Calculated properties

Formula  Symmetry  System  Theory  Result  lab value
TaNbCN  Pmm2, No. 25  -  TPSS  average DOS within approximately ±0.2 eV of the Fermi level 0.549 states/eV per atom; Fermi velocity averaged over the Fermi surface 3.610 10⁵ m/s  -
AlTaCN  P3m1  -  r²SCAN  average DOS within approximately ±0.2 eV of the Fermi level 0.443 states/eV per atom; Fermi velocity averaged over the Fermi surface 2.668 10⁵ m/s  -
NbTa₂VC₄  P4/mmm, No. 123  -  GGA-PBE  average DOS within approximately ±0.2 eV of the Fermi level 0.460 states/eV per atom  -
Pt2Mo-type VNi₂  -  -  DFT-LDA  average DOS within approximately ±0.2 eV of the Fermi level 0.813 states/eV per atom; Fermi velocity averaged over the Fermi surface 3.658 10⁵ m/s  -
HfWRuC  P6̄m2, No. 187  -  GGA-PBEsol  average DOS within approximately ±0.2 eV of the Fermi level 0.479 states/eV per atom; isotropic shear modulus μ (Hill approximation) 119.3 GPa; Hill Young's modulus EH 311.3 GPa; C11 433.5 GPa; C12 171.0 GPa; C13 168.1 GPa  -
Li2RhIn  F-43m  -  DFT-LDA  average DOS within approximately ±0.2 eV of the Fermi level 0.344 states/eV per atom; Fermi velocity averaged over the Fermi surface 7.741 10⁵ m/s  -
CsCl-type ZrRu  -  pressurized to 6 GPa  GGA-PBE  average DOS within approximately ±0.2 eV of the Fermi level 0.308 states/eV per atom; Fermi velocity averaged over the Fermi surface 6.920 10⁵ m/s; isotropically averaged Drude plasma energy 4.940 eV; orientation-averaged ρλ product 15.74 10⁻¹⁶ Ω m²  -
B1 zirconium nitride  -  -  r²SCAN  average DOS within approximately ±0.2 eV of the Fermi level 0.324 states/eV per atom; Fermi velocity averaged over the Fermi surface 10.47 10⁵ m/s; isotropically averaged Drude plasma energy 8.919 eV; orientation-averaged ρλ product 6.652 10⁻¹⁶ Ω m²  ZrN (Fm-3m): plasma energy = 8.07 eV (film, 295 K, Drude-Lorentz fit to published optical spectra)